Simulation summary

crystal; symmetry; theory; result; measured
ReO3-type WO3; -; PET-MAD-S 1.6 (machine-learned potential); "Hill shear modulus 118.3 GPa; Hill Young's modulus EH 301.2 GPa; second-order elastic constant C11 577.8 GPa; second-order elastic constant C12 43.05 GPa; second-order elastic constant C44 63.60 GPa; polycrystalline Poisson's ratio ν (Hill average) 0.273"; -
wurtzite ZnSe; -; MACE-MPA-0 (machine-learned potential); "Hill shear modulus 25.92 GPa; Hill Young's modulus EH 67.79 GPa; second-order elastic constant C11 95.74 GPa; second-order elastic constant C12 46.48 GPa; second-order elastic constant C13 33.32 GPa; second-order elastic constant C33 111.5 GPa"; ZnSe (F-43m): shear modulus = 28.9 GPa (polycrystal, ultrasonic pulse-echo overlap), Young's modulus = 70 GPa (polycrystal, CVD)
Mg2SbBr; P-6m2; PET-OMat-S (machine-learned potential); "Hill shear modulus 7.80 GPa; Hill Young's modulus EH 21.70 GPa; polycrystalline Poisson's ratio ν (Hill average) 0.391"; -
Hg3Sb; Pmmm; PET-OMat-S (machine-learned potential); "Hill shear modulus 9.01 GPa; Hill Young's modulus EH 24.62 GPa; polycrystalline Poisson's ratio ν (Hill average) 0.366; vL (polycrystal) 2.010 km/s; transverse wave speed cT in a polycrystalline solid 0.923 km/s; θD^el 101.5 K"; -